Within r2SCAN+rVV10, indium-site nickel (Ni_In) in TiAl3-type Pd3In (space group I4/mmm, No. 139) (sublattice concentration 1/8) is found to have a density of states within about 0.4 eV of the Fermi energy of 0.643 states/eV per atom, a spin polarisation near the Fermi level of -8.12 %, a net μ_spin per cell of 1.657 μB and a maximum local spin moment of 1.278 μB.
Within HSE06, La2AuZnSi2 (space group P-6m2, No. 187) is found to have a density of states within about 0.2 eV of the Fermi energy of 0.650 states/eV per atom.
Ni substituting for Ir in MnIrPt2 (space group P4/mmm) (1 in 8) was studied in HISS, where its density of states within about 0.4 eV of the Fermi energy equals 0.475 states/eV per atom, its spin polarisation near the Fermi level equals -1.06 %, its net μ_spin per cell equals 2.201 μB and its maximum local spin moment equals 4.409 μB.
Within WC, FeAuSb4 (space group P21/c, No. 14) is found to have a density of states within about 0.4 eV of the Fermi energy of 0.587 states/eV per atom.
Within rVV10, WVS3Te (space group P3m1, No. 156) is found to have a density of states within about 0.4 eV of the Fermi energy of 0.323 states/eV per atom, a spin polarisation near the Fermi level of -32.25 % and a maximum local spin moment of 0.771 μB.
MgAl2S4 (space group I-42m) was studied in HSE06, where its V/N equals 21.9 Å³ per atom. In experiments on MgAl2S4 (Pnma), the volume is 19.10 Å³/atom (diffraction).
Within HSE12s, the (001) surface plane of Mg2BN2Br (space group C2/c, No. 15) (12.2 Å thick) is found to have an ionization energy of 6.75 eV.
Within optPBE-vdW, FeCoNi (space group Pnma, No. 62) is found to have a density of states within about 0.4 eV of the Fermi energy of 1.324 states/eV per atom, a spin polarisation near the Fermi level of -23.05 % and a maximum local spin moment of 2.426 μB.
Within vdW-DF-cx, a neutral nitrogen interstitial defect (N_i) in Sr2PtPd3Si4 (space group C222, No. 21) (30-site supercell, all Δμ = 0 relative to the elemental phases) (remark: doubtful: it includes the strain energy of another functional's geometry) is found to have a formation energy of -0.15 eV.
Within r2SCAN+D3(BJ), the (010) surface plane of InAlBSb3 (space group Imm2, No. 44) (8.3 Å thick) is found to have a work function φ of 4.37 eV.
Within PBEsol, Zr5MnSb2 (space group I4/mcm, No. 140) is found to have a minimum optical phonon frequency ω_min at the Γ point (imaginary modes negative) of 70.50 cm^-1.
Within r2SCAN, gallium-site iron (Fe_Ga) (site 1 of 4) in Ga6PAs5 (space group Pmm2, No. 25) (sublattice concentration 1/24) is found to have a calculated width of the largest electronic gap close to E_F of 0.441 eV and a calculated occupied-unoccupied gap of 0.441 eV.